Calculated properties

At the DFT (PBEsol) level, a (010)-oriented orthorhombic AgAu2 surface [Immm, no. 71] (4.1 Å thick layer) shows a WF of 5.18 eV.
At the PBE+D3(BJ) level, NbWS4 [C2/m] shows an E_f of -1.05 eV atom⁻¹.
At the r2SCAN meta-GGA level, D022 TaAl3 [I4/mmm] shows a theoretical energy band gap of 0.00 eV. In experiments on it, the band gap is 0 eV (metallic, no gap).
According to DFT (PBE), ilmenite-type MgSnO3 [R-3, no. 148] has a static relative permittivity of 11.0. When MgSnO3 (phase not stated) is measured, the static permittivity is 33 (ceramic, 293 K, at 1 MHz).
At the MACE-MPA-0 (machine-learned potential) level, Tl3GaAl4 [R-3m] shows a volume of 23.0 Å³/atom.
According to DFT-LDA, a neutral V_N center (site 7 of 8) in trigonal ordered In0.125Ga0.875N [P3m1, no. 156] (48-atom supercell, elemental reference states) has an E_form of 4.22 eV.
At the SevenNet-0 (machine-learned potential) level, monoclinic Zr4CN3 [C2/m, no. 12] (remark: without LO-TO splitting) shows a highest Γ-point phonon frequency of 549 cm⁻¹.
At the DFT-LDA level, the (110) surface of zinc-blende AlP [F-43m] (9.7 Å film) shows an ionization energy of 5.77 eV.
At the r2SCAN meta-GGA level, rhombohedral InGaAl2O6 [R3, no. 146] shows a theoretical energy band gap of 3.64 eV.
At the DFT (PBE) level, a neutral F_i center in monoclinic YSc2N3 [P2/m, no. 10] (24-site supercell) shows a maximum host-atom displacement of 1.996 Å.
At the PET-OMat-S (machine-learned potential) level, a neutral H interstitial in Ta [Im-3m] (32-atom cell, from the pure elements) shows an E_form of -0.29 eV.
According to DFT (PBEsol), a neutral Si-on-C antisite (next to 3 Hf and 1 Si) in HfSiC2 [R3m] (28-atom cell, from the pure elements) (remark: doubtful: a label or description may not fit the structure that was computed) has an E_form of 1.60 eV.
According to DFT (PBEsol), a neutral V_Sc center in monoclinic ScInAl2N4 [P2/m, no. 10] (32-atom supercell, elemental reference states) has an E_form of 8.21 eV.
At the PW91 level, the (0001) surface of ilmenite-type ZnTiO3 [R-3] (9.2 Å film) (remark: doubtful: it includes the strain energy of another functional's geometry) shows a surface formation energy of 0.55 J m⁻².
At the r²SCAN+D4 level, a (110)-oriented rutile MgF2 surface (16.4 Å thick layer) shows a surface formation energy of 0.87 J m⁻².
At the DFT (PBE) level, a neutral V_C center in hexagonal Ti2InC [P63/mmc, no. 194] (32-site supercell) shows a mean outward relaxation of the nearest neighbours around the defect of 0.081 Å and a maximum host-atom displacement of 0.083 Å.
At the r2SCAN meta-GGA level, Mo substituting for Zr in ZrTa4C5 [R-3m] (1 in 4) (remark: doubtful) shows a DOS near EF (about ±0.4 eV) of 0.287 states/eV per atom.
According to DFT-LDA, a sheet of AlCl3 [C2/m] (3 layers) has a cleavage energy of 0.21 J m⁻².
According to PBE+D3, a Sn_Ga center (site 2 of 2) in triclinic In2GaSe3 [P1, no. 1] (1 of 6 replaced) has a theoretical widest DOS gap near the Fermi level EF of 0.330 eV and a theoretical ε(lowest unoccupied) − ε(highest occupied) of 0.000 eV.
According to DFT (PBEsol), monoclinic Cd2ZnHgSSe3 [Pm, no. 6] has an E_f of -0.50 eV atom⁻¹.
According to PET-OMat-S (machine-learned potential), hexagonal TiNbInC [P-6m2, no. 187] has a shear modulus (VRH average) of 89.33 GPa, a polycrystalline Young's modulus (Hill) of 218.1 GPa, a C11 of 247.7 GPa, a C12 of 64.31 GPa, a C13 of 75.20 GPa and a C33 of 247.1 GPa.
At the HSEsol level, LiCuS2 [Pnnm] shows a theoretical energy band gap of 0.88 eV.
At the DFT (PBE) level, a P_Si center (site 1 of 3) in rhombohedral ordered Ge0.125Si0.875 [R3, no. 146] (-1.5% equibiaxial strain in (0001) ∥ cubic {111}, replacing 1 in every 28) shows a DOS near EF (about ±0.4 eV) of 0.185 states/eV per atom.
According to RPBE+D3, a sheet of Sn2SiGeSe8 (remark: doubtful: it includes the strain energy of another functional's geometry) has a mixing energy relative to isostructural SnGeSe4 and SnSiSe4 sheets of -0.045 meV/atom.
According to DFT (PBE), a (11-20)-oriented rhombohedral InGa2Al2Sb5 surface [R3m, no. 160] (8.9 Å thick layer) has an ionization energy of 4.68 eV.
At the DFT (PBEsol) level, a Cd_In center (site 2 of 4) in monoclinic ordered In0.8Al0.2P [Cm, no. 8] (1 of 12 replaced) shows a theoretical widest DOS gap near the Fermi level EF of 0.786 eV and a theoretical ε(lowest unoccupied) − ε(highest occupied) of 0.000 eV. Experimentally, In0.8Al0.2P (P63mc) has a band gap of 1.8 eV (nanostructure, 300 K, broad cathodoluminescence peak assigned to the shell).
At the MACE-MPA-0 (machine-learned potential) level, a (11-20)-oriented hexagonal CdAg surface [P-6m2, no. 187] (10.5 Å thick layer) shows a surface formation energy of 0.66 J m⁻².
According to PET-MAD-S 1.6 (machine-learned potential), orthorhombic SnSi9Ge2 [Fmm2, no. 42] has a vL (polycrystal) of 6.341 km/s, a polycrystalline transverse sound velocity of 3.543 km/s and a Debye characteristic temperature from elastic data of 414.0 K.
According to r2SCAN meta-GGA, a (11-20)-oriented rhombohedral InGaZnO4 surface [R3m, no. 160] (5.0 Å thick layer) has an ionization energy of 5.95 eV.
At the DFT (PBEsol) level, the (010) surface of Ge2STe [Cm] (8.1 Å film) shows an ionization energy of 4.98 eV.
According to PBE+D3(BJ), Sb2O2BrI [P4mm] has a theoretical energy band gap of 1.24 eV.
At the DFT (PBEsol) level, WCo2Ni2Si7 [R3m] shows a DOS near EF (about ±0.4 eV) of 0.334 states/eV per atom.